First-principles data

When Na2LiSbSe4 (I-4) is calculated with HSE06, the calculated lowest direct bandgap is 2.483 eV.
When SnInBiSe (P3m1) is calculated with PET-OMAD-S+D3(BJ) (machine-learned potential) (remark: without LO-TO splitting), the ω_max(Γ) is 196 cm-1.
When Al2ZrN2 (R-3m) is calculated with LDA, the calculated bandgap is 0.00 eV.
We ran PET-MAD-S 1.6+D3(BJ) (machine-learned potential) on Cs2SrHgCl6 (Fm-3m) (remark: without LO-TO splitting) and found that its ω_max(Γ) is 287 cm-1.
We ran r2SCAN on HfV3P2 (I4mm) and found that its density is 7.802 g cm⁻³, its nearest-neighbor distance averaged over all atoms is 2.501 Å, its lattice constant a is 3.552 Å, its unit cell dimension c is 13.27 Å and its first-shell ⟨d⟩ at the V site is 2.520 Å.
We ran r2SCAN on Ca3MgPAsI2 (Pm) and found that its direction-averaged hole mass m_h (harmonic mean) is 0.644 m0, its G_Hill is 20.17 GPa, its isotropic Young's modulus in the Voigt–Reuss–Hill (VRH) scheme is 50.08 GPa, its maximum phonon frequency at Γ (simulation cell) is 300.3 cm-1, its mixing energy relative to Ca4PAsI2 and Mg4PAsI2 in the P2/m structure is -20.22 meV per atom and its VRH Poisson's ratio is 0.242.
We ran OFR2 on La2O2S (Pnnm) and found that its ΔE_f is -3.26 eV per atom. When La2O2S (P-3m1) is measured, the formation enthalpy is -1724 kJ/mol, or -3.573 eV/atom (powder, average of compiled experimental values).
When CaNiCu2 (R3m) is calculated with PBEsol, the directionally averaged resistivity–mean free path product is 11.93 10⁻¹⁶ Ω m², the (ρλ)_ab is 9.715 10⁻¹⁶ Ω m², the bulk resistivity × MFP, c direction is 21.95 10⁻¹⁶ Ω m², the VRH Poisson's ratio is 0.298, the longitudinal acoustic velocity (polycrystalline average) is 4.596 km s⁻¹ and the polycrystalline transverse sound velocity is 2.467 km s⁻¹.